{"compound": "AlHf₃N", "space_group": "Cmcm, #63", "method": "DFT-r2SCAN", "V/N [Å^3/atom]": 17}
{"compound": "AuRbBrCl₂", "space_group": "C2/m, #12", "method": "r2SCAN+rVV10", "V/N [Å^3/atom]": 30}
{"compound": "AlLaPbS₄", "space_group": "P2₁, #4", "method": "DFT-r2SCAN", "V/N [Å^3/atom]": 25}
{"compound": "IrMg₃", "space_group": "P6₃/mmc, #194", "method": "DFT-r2SCAN", "V/N [Å^3/atom]": 18, "measured": "volume = 18.43 Å³/atom (diffraction)"}